At the GGA-PBE level, cubic ZnCuScLi (F-43m, cubic) shows a mean atomic volume of 16 Å³/atom.

At the r²SCAN+rVV10 level, CsCl-type potassium iodide shows a mean atomic volume of 38 Å³/atom. Experimentally, KI (Fm-3m) has a volume of 44.09 Å³/atom (diffraction).

At the r²SCAN level, tetragonal Os2Pa (I-42d, tetragonal) shows a magnetic moment per atom of 0.0 Bohr magnetons per atom.

At the r²SCAN level, rhombohedral Sn3InRb2O8 (R-3m, rhombohedral) shows a formation energy per atom of -1.7 eV per atom.

According to r²SCAN+rVV10, monoclinic Sr2P2Se6 (P21/c, monoclinic) has a computed Eg (direct) of 2.57 eV.

At the HSE level, tetragonal lithium orthovanadate (I-42m, tetragonal) shows a computed bandgap energy of 5.7 eV. In the lab, Li3VO4 (Pmn21) shows an optical gap of 3.87 eV (single crystal, UV-visible transmission edge).

At the derived from perturbation theory for the dielectric response (r²SCAN) level, LiInTe2 (P3m1) shows a highest principal index of refraction of 3.10 and an average In BEC of 3.51 e.

According to r²SCAN+rVV10, SrCaCu4Ga2 (R-3m) has a magnetic moment per atom of 0.0 Bohr magnetons per atom.

According to r²SCAN+D4, triclinic TiHfCl4 (P1, triclinic) has a largest local moment of 0.87 μ_B and a magnetisation μ0M of 0.06 T.

According to GGA-PBEsol, rhombohedral TaLiO2 (R3m, rhombohedral) has a mean atomic volume of 10 Å³/atom.

According to r²SCAN+rVV10, MgCl2 (Pnma) has a formation energy per atom of -2.2 eV per atom. In the lab, MgCl2 (R-3m) shows a formation enthalpy of -641.83 kJ/mol, or -2.2174 eV/atom (298 K).

According to r²SCAN+rVV10, monoclinic ZnCd2Te3 (Cc, monoclinic) has a computed Kane energy at the minimum direct band gap of 12.95 eV and a computed energy of the absorption threshold above the fundamental gap of 0.06 eV.